Computed values

Task: estimate the PBEsol result for KNbO3 (space group P4mm).
Answer: volume 12.8 A^3/atom
In experiments on it, the volume is 12.98 Å³/atom (diffraction).